First-principles data

At the r2SCAN+rVV10 level, Ba₂BiAs (space group Cmcm) shows an average volume per atom of 37.2 Å3/atom. According to r2SCAN meta-GGA, Au6Zn12Sn (space group R-3m) has an average volume per atom of 17.3 Å3/atom. According to r2SCAN meta-GGA, Ag₇Zn₅Sn (space group Imm2) has an average volume per atom of 16.9 Å3/atom. According to r2SCAN+U+rVV10, K2AgMnBr5 (space group Cmc21) has an average volume per atom of 29.0 Å3/atom. At the r2SCAN meta-GGA level, BaRhPF (space group P4/nmm) shows an average volume per atom of 19.6 Å3/atom. According to r2SCAN+U, CuNiMnO4 (space group Imma) has an average volume per atom of 10.1 Å3/atom. According to r2SCAN meta-GGA, LuAu₂In (space group Fm-3m) has an average volume per atom of 20.2 Å3/atom. In experiments on it, the volume is 19.84 Å³/atom (diffraction). According to r2SCAN meta-GGA, MnRh4In3 (space group P4/mmm) has an average volume per atom of 15.9 Å3/atom.